At the MACE-MPA-0 (machine-learned potential) level, ZrTaB2 in P4/mmm (remark: without LO-TO splitting) shows a highest Γ-point phonon frequency of 580 cm-1.

According to optB88-vdW, cubic ordered Cs₀.₇₅Li₀.₂₅F in Pm-3m (remark: doubtful) has a directional harmonic mean hole mass ⟨1/mh*⟩⁻¹ of 1.760 mₑ.

At the HSE06@PBE level, tetragonal B1 In1 N2 in P-4m2 (+1% biaxial strain in the (110) plane) shows a computed energy gap of 1.85 eV.

According to SevenNet-0 (machine-learned potential), A15 Nb₃Sb has an atomic volume of 18.7 Å³/atom. Experimentally, it has a volume of 18.24 Å³/atom (diffraction).